ordered Hf0.8Zr0.2N in I4/mmm, +2% equibiaxial strain in (001), other strain components zero / r2SCAN meta-GGA / N(E) within ~0.2 eV of EF 0.317 states/eV per atom / strain energy per atom 18.80 meV per atom / mean biaxial stress (tension positive) 12.61 GPa
ordered Sn0.5Ge0.5Te in Pmc2_1 / r2SCAN meta-GGA / calculated band-gap energy 0.42 eV
Cu15Al4 in P4/mmm, +3% biaxial strain in the (001) plane / r2SCAN meta-GGA / N(E) within ~0.4 eV of EF 0.296 states/eV per atom / mean biaxial stress (tension positive) 2.635 GPa
rock-salt indium(III) nitride in Fm-3m / MACE-MPA-0 (machine-learned potential) / highest Gamma-point phonon wavenumber of the calculated cell 436.7 cm^-1
ZrSiO4 in Cmmm, on the lattice of TiSiO4 / PET-MAD-S 1.6 (machine-learned potential) (remark: without LO-TO splitting) / highest phonon wavenumber at q = 0 (without LO–TO splitting) 1015 cm^-1; vs experimental value: unstrained ZrSiO4 (zircon, tetragonal, I41/amd): highest zone-centre phonon = 1008 cm⁻¹ (Raman spectroscopy)
bismuth trisulfide in R-3m / PBE+D3(BJ) / cell volume per atom 25.4 Å^3/atom; vs experimental value: Bi2S3 (Pnma): volume = 24.91 Å³/atom (diffraction)
Cu3PdN in Pm-3m, +1.5% biaxial strain in the (110) plane / WC / cell volume per atom 11.4 Å^3/atom
ordered LiNb0.5Ta0.5O3 in R-3, ordered R-3 structure with 100% unlike-atom pairs / DFT (PBEsol) (remark: doubtful: it includes the strain energy of another functional's geometry) / heat of formation -2.70 eV per atom
PbHgO2 in Pmma / PBE+D3(BJ) / cell volume per atom 16.2 Å^3/atom
LiMgF3 in Pm-3m / SevenNet-l3i5 (machine-learned potential) / B0 66 GPa
InAlNSb in P3m1 / MACE-MPA-0 (machine-learned potential) / heat of formation -0.07 eV per atom
Ca2ZnN2 in I4/mmm, +1.6% biaxial strain in the (001) plane / DFT (PBE) (remark: doubtful) / electron band mass 1.33 mₑ